Calculated properties

PBEsol run on orthorhombic SrYMg4Pt2 (Amm2), ε_[100] = +1%, uniaxial finished: volume = 22.6 Å^3/atom
PET-OMat-S (machine-learned potential) run on cubic FeNi2Sb (Fm-3m) (remark: not the ground state) finished: volume = 13.5 Å^3/atom
HSE06+D3 run on monoclinic C24H16S2 (P2_1/c), at p = 1.5 GPa finished: volume = 9.0 Å^3/atom [measured: C24H16S2 (P21/c) at ambient pressure: volume = 10.14 Å³/atom (293 K, diffraction)]
PBEsol run on orthorhombic Hf3Nb3Pt2 (Pmm2) finished: volume = 17.9 Å^3/atom
r2SCAN run on EuCo4P3 (P4/mmm), +1% biaxial strain in the (001) plane finished: volume = 13.8 Å^3/atom
PBEsol run on orthorhombic RhAsS (Pmn2_1) finished: volume = 16.5 Å^3/atom
MACE-MPA-0 (machine-learned potential) run on tetragonal Hg2SeTe (P-4m2), ordered, space group P-4m2, 67% unlike pairs finished: volume = 34.1 Å^3/atom
PET-OMAD-S+D3(BJ) (machine-learned potential) run on monoclinic Cd2Hg3Se2TeS2 (Pm), at p = 4.5 GPa finished: volume = 23.9 Å^3/atom